Simulation summary

CoMg in P4/mmm, tetragonal by r2SCAN meta-GGA → volume 14 Å³/atom [expt.: CoMg (Fd-3m): volume = 15.57 Å³/atom (diffraction)]
Ca3S2Te in P-3m1, trigonal by r2SCAN meta-GGA → electron effective mass 0.41 m_e